crystal & symmetry & case & measured & theory & remark & result \\
\hline
AlCa3N3 & P4/mmm, no. 123 & - & - & rSCAN & - & near-Fermi-level density of states (DOS, window half-width ≈ 0.2 eV) 0.257 states/eV per atom \\
AgAuCu & P3m1, no. 156 & - & - & vdW-DF-cx & - & near-Fermi-level density of states (DOS, window half-width ≈ 0.2 eV) 0.279 states/eV per atom \\
Fe3Ga2InIr3Ti3 & Imm2, no. 44 & - & - & r2SCAN+rVV10 & - & average volume per atom 13.6 Å3/atom \\
CsRbLi2Zn2O4 & C222 & +2% uniaxial strain along [001], other dimensions held & - & r2SCAN meta-GGA & - & static dielectric constant 14.2 \\
C2N2Na2OS & Pm, no. 6 & - & - & rVV10 & - & wavenumber of the lowest-lying optical phonon at the Brillouin zone centre (negative if imaginary) 48.71 cm⁻¹ \\
Au2CrO2 & P-3m1 & - & - & DFT (PBEsol) & - & wavenumber of the lowest-lying optical phonon at the Brillouin zone centre (negative if imaginary) 25.06 cm⁻¹ \\
tetragonal SrHfO3 & I4/mcm & - & SrHfO3 (cubic perovskite, Pm-3m): band gap 6.1 eV & DFT-LDA & - & computed VBM–CBM gap 3.96 eV \\
LaSnSbO6 & P312 & - & - & r2SCAN+D3(BJ) & doubtful: it includes the strain energy of another functional's geometry & formation energy per atom -2.41 eV atom⁻¹ \\
CN2Nb2V & Amm2, no. 38 & - & - & r2SCAN meta-GGA & - & near-Fermi-level density of states (DOS, window half-width ≈ 0.2 eV) 0.496 states/eV per atom; free-carrier plasma energy averaged over all directions 3.350 eV; product of resistivity and electron mean free path, averaged over directions 14.19 10⁻¹⁶ Ω m² \\
Hg3S3SeZn & P3m1, no. 156 & - & - & DFT (PBEsol) & - & bulk modulus 59 GPa \\
NbZn2 & I4/mmm, no. 139 & - & - & DFT (PBEsol) & - & wavenumber of the lowest-lying optical phonon at the Brillouin zone centre (negative if imaginary) 154.7 cm⁻¹ \\
AlB4N3P2 & R3m, no. 160 & - & - & r2SCAN meta-GGA & - & formation energy per atom -0.62 eV atom⁻¹ \\
Ir2NbTiY & I-4m2, no. 119 & - & - & DFT (PBEsol) & - & formation energy per atom -0.66 eV atom⁻¹ \\
AlGaHf & P4/nmm, no. 129 & - & - & r2SCAN meta-GGA & - & formation energy per atom -0.45 eV atom⁻¹ \\
Hf5ZrO3 & P31m & - & - & r2SCAN meta-GGA & doubtful & avg. NN distance rNN 2.287 Å \\
AuGaS2 & I-42d, no. 122 & - & - & rSCAN & - & directionally averaged hole effective mass (harmonic mean) 0.195 m_0 \\
D03 AlCu3 & - & +1% uniaxial strain along [001] & - & mBEEF & doubtful: the k-mesh, or the interpolation on it, may be too coarse & energy relative to the unstrained structure 0.176 meV/atom; longitudinal stress in uniaxial tension (+) or compression (−) -0.013 GPa \\
Au2S2SiTe2Zn & C2, no. 5 & - & - & PBEsol+D3(BJ) & - & formation energy per atom -0.17 eV atom⁻¹ \\
LiRhF4 & Cmmm & +2.4% uniaxial strain along [010], other dimensions held & - & HSE06 hybrid DFT & - & computed minimum direct band gap 3.974 eV; energy relative to the unstrained structure 0.589 meV/atom; longitudinal stress in uniaxial tension (+) or compression (−) 0.601 GPa \\
KHS & P21/m & - & - & r2SCAN meta-GGA & - & mean bond length between the K site and its 10 nearest neighbours 3.210 Å \\
InTi2C & R3m & - & - & RPA@r2SCAN & - & formation energy per atom -0.70 eV atom⁻¹ \\
CeMgSn & I4/mmm, no. 139 & +2% biaxial strain in the (100) plane & unstrained CeMgSn (Pnma): ordered moment 1.45 μB (for Ce, 2 K, neutron powder diffraction) & HSE06 hybrid DFT & - & near-Fermi-level density of states (DOS, window half-width ≈ 0.2 eV) 0.316 states/eV per atom; spin polarisation near the Fermi level 18.98 %; highest spin moment of any atom 1.054 Bohr magnetons; energy relative to the unstrained structure 6.590 meV/atom; average in-plane stress (σxx + σyy)/2 (tensile > 0) 1.877 GPa \\
AuH5Rb2 & I4mm, no. 107 & - & - & DFT (PBEsol) & - & formation energy per atom -0.20 eV atom⁻¹ \\
KAg3TiSe4 & P-43m & - & - & PBEsol+SOC & - & directionally averaged hole effective mass (harmonic mean) 0.579 m_0; modulus of rigidity (Hill average) 2.91 GPa; polycrystalline Young's modulus (Hill) 8.49 GPa; C11 52.89 GPa; C12 27.70 GPa \\
CaAg2 & Imma & +3% biaxial strain in the (010) plane, other dimensions held & - & r2SCAN meta-GGA & - & near-Fermi-level density of states (DOS, window half-width ≈ 0.2 eV) 0.363 states/eV per atom; energy relative to the unstrained structure 18.10 meV/atom; average in-plane stress (σxx + σyy)/2 (tensile > 0) 3.844 GPa \\
CuSr2Zn & R3m, no. 160 & - & - & HSE06+D3(BJ) & - & near-Fermi-level density of states (DOS, window half-width ≈ 0.2 eV) 0.528 states/eV per atom; average vF 5.783 10⁵ m/s \\
AuBiO4 & I-4 & - & - & DFT (PBEsol) & without LO-TO splitting & ω_max(Γ) 576 cm⁻¹ \\
BLiSe2 & I-42d, no. 122 & at 4.5 GPa & - & r2SCAN+D3(BJ) & without LO-TO splitting & ω_max(Γ) 651 cm⁻¹ \\
Ce2N2S & P-3m1 & - & - & r2SCAN meta-GGA & without LO-TO splitting & ω_max(Γ) 481 cm⁻¹ \\
MoTa2W2 & I4mm, no. 107 & +2% uniaxial strain along [100] & - & EAM (force field) & - & average volume per atom 16.7 Å3/atom \\
BaBi2Te4 & R-3m, no. 166 & - & - & optB86b-vdW & - & formation energy per atom -0.64 eV atom⁻¹ \\
MgO6P2 & P-31m, no. 162 & on the lattice of MgAs2O6 & - & MS-PBEl & - & computed VBM–CBM gap 4.01 eV \\